Formula; Symmetry; Case; Method; Remark; Result; lab value
ZrGe2; P6/mmm; -; DFT-PBEsol; -; heat of formation -0.20 eV per atom; -
Au4Cu3Zn; I4/mmm, No. 139; -; MS-B86bl; -; volume per atom 14.6 Å^3/atom; -
C5H12N2S; P21/c; at 0.5 GPa; r2SCAN+D3(BJ); doubtful; electron effective mass 3.19 m_e; -
rhombohedral LaAlO3; R-3c, No. 167; under +1.5% shear between [0001] and [11-20]; hybrid DFT (HSE06); -; "absorption edge at α = 10 μm⁻¹ 6.211 eV; R at 589 nm 11.65 %; real part of the complex refractive index at 589 nm 2.037; extinction coefficient at 589 nm 0.000; real part of the complex refractive index at 193 nm 2.724; extinction coefficient at 193 nm 0.273"; unstrained LaAlO3 (R-3c): refractive index 2 (at 1240 nm, spectroscopic ellipsometry)
NaBaTiBiO6; F-43m, No. 216; +1% (001) biaxial strain; hybrid DFT (HSE06); -; "energy difference ΔE with respect to the unstrained lattice 2.469 meV/atom; mean in-plane stress (negative in compression) 3.208 GPa"; -
Fe3Pd; Immm, No. 71; -; MACE-MPA-0 (machine-learned potential); -; bulk modulus K 166 GPa; -
InCoF6; R-3, No. 148; -; WC; -; "spin polarization ratio near the Fermi energy -99.98 %; highest spin magnetic moment among all atomic sites 3.111 μ_B"; -
Ti4Ru5Al; P4/mmm, No. 123; +2.4% [100] uniaxial strain, lateral dimensions fixed; SevenNet-l3i5 (machine-learned potential); -; "energy difference ΔE with respect to the unstrained lattice 9.061 meV/atom; σ (uniaxial, tension positive) 8.159 GPa"; -
FeInSi2; Cmcm; -; SevenNet-0 (machine-learned potential); doubtful: it relaxed to a cell whose proportions differ from the given one's by over 8%; heat of formation -0.19 eV per atom; -
SrCaB4C4; P4/nbm, No. 125; -; hybrid DFT (HSE06); -; energy relative to the I422 ordering -11.52 meV/atom; -
2H-WTe2; P63/mmc, No. 194; at p = 1 GPa; LAK; -; "hole conductivity effective mass (directional harmonic mean) 0.447 m_e; median ħω of optical transitions 3.772 eV"; -
Mn5ZnGa4; P4/mmm, No. 123; +2.4% (001) biaxial strain; SevenNet-0 (machine-learned potential); -; volume per atom 13.6 Å^3/atom; -
Sn3Pb3Se5Te; P4mm, No. 99; -; hybrid DFT (HSE06); doubtful: the cells may differ in a second way, such as a distortion that only some of them made, so their differences needn't come from the stated change; calculated E_gap 0.60 eV; -
LuNi2Ge2; I4/mmm, No. 139; same cell size and shape as UNi2Ge2; DFT (r2SCAN); -; density of states within about 0.4 eV of the Fermi energy 0.635 states/eV per atom; -
Pb3Zn3SeTe5; Cm, No. 8; -; MACE-MPA-0 (machine-learned potential); doubtful: it relaxed to a cell whose proportions differ from the given one's by over 8%; volume per atom 35.8 Å^3/atom; -
Ga5Al2As4P3; R3m, No. 160; -; hybrid DFT (HSE06); -; calculated E_gap 1.98 eV; -
Sc4Pt2CoNi; R-3m, No. 166; at p = 8 GPa; DFT-PBEsol; -; volume per atom 15.3 Å^3/atom; -
C2H7N3O2; P-1, No. 2; -1.2% (010) biaxial strain; rVV10; -; "energy difference ΔE with respect to the unstrained lattice 0.247 meV/atom; mean in-plane stress (negative in compression) -0.455 GPa"; -
VMn2GaO6; R3; -0.8% biaxial strain in the (0001) plane; hybrid DFT (HSE06); -; highest spin magnetic moment among all atomic sites 4.267 μ_B; -
Kr; Fm-3m, No. 225; at p = 8 GPa; mBEEF; -; calculated E_gap 9.57 eV; Kr (solid, Fm-3m) at ambient pressure: band gap 11.7 eV
Rh7Al; Fm-3m, No. 225; -; PET-OMat-S (machine-learned potential); -; volume per atom 14.0 Å^3/atom; -
RuZn2Cu4; R3m, No. 160; -; PET-OMat-S (machine-learned potential); -; bulk modulus K 134 GPa; -
SnSi4O9; C2; -; HISS; -; lowest optical-branch frequency at the BZ center (negative for an imaginary mode) 72.27 cm-1; -
W2Si3Ge; Amm2, No. 38; +2.4% [100] uniaxial strain, lateral dimensions fixed; LAK; -; density of states within about 0.2 eV of the Fermi energy 0.075 states/eV per atom; -